Simulation summary

formula, symmetry, theory, formation energy [eV per atom], measured
η-AuSn4, #68, PET-OMAD-S (machine-learned potential), -0.11, AuSn4 (Aea2): formation enthalpy -39.5 kJ/mol (by solution calorimetry)